Computed values

PBEsol gives La2CrNiO6 (Fm-3m, No. 225) a mean atomic volume of 11.2 Å3/atom. PBEsol predicts that TaNbC2 (P-6m2) (-0.8% biaxial strain in the (0001) plane) has an electronic density of states near the Fermi level (within about 0.2 eV) of 0.417 states/eV per atom, a Fermi-surface average of vF of 6.300 10⁵ m/s, an energy difference ΔE with respect to the unstrained lattice of 3.583 meV per atom and a mean in-plane stress (negative in compression) of -4.923 GPa. PBEsol gives Ba2TiMoO6 (Fm-3m, No. 225) a bulk modulus of 186 GPa. PBE gives SnPbGe2 (P-4m2, No. 115) a lowest optical-branch frequency at the BZ center (negative for an imaginary mode) of 35.33 1/cm. PET-OMat-S (machine-learned potential) gives Cu2InGaO4 (P-3m1, No. 164) a mean atomic volume of 12.8 Å3/atom. LDA gives Heusler MnCo2Ga an electronic density of states near the Fermi level (within about 0.2 eV) of 0.604 states/eV per atom, a Fermi-surface average of vF of 1.963 10⁵ m/s, a spin polarization near EF of 62.33 % and a maximum local spin moment of 2.930 μB. In experiments on it, the ordered moment is 3 μB (L21, for Mn). PBE gives rock-salt InN a VRH shear modulus G of 95.32 GPa, a Young's modulus (Voigt–Reuss–Hill average) of 238.6 GPa, a second-order elastic constant C11 of 251.6 GPa, a second-order elastic constant C12 of 114.1 GPa and a second-order elastic constant C44 of 118.7 GPa. LDA gives NiO (Fm-3m, No. 225) (+0.75% biaxial strain in the (001) plane) (remark: not the ground state; doubtful) a mean atomic volume of 8.3 Å3/atom. In experiments on unstrained NiO (Fm-3m), the volume is 9.12 Å³/atom (diffraction). PBEsol gives SnSiO4 (F-43m) a computed lowest direct band-gap energy E_dir of 2.761 eV. PET-OMat-S (machine-learned potential) gives Nb2RuCo3 (P63/mmc) a lowest optical-branch frequency at the BZ center (negative for an imaginary mode) of 55.04 1/cm. PBE gives Mn3HgTe4 (P-43m, No. 215) (at 2 GPa) a maximum local spin moment of 4.869 μB. r2SCAN gives LiBa3VO6 (R-3c) a magnetic moment per atom of 0.00 μB per atom.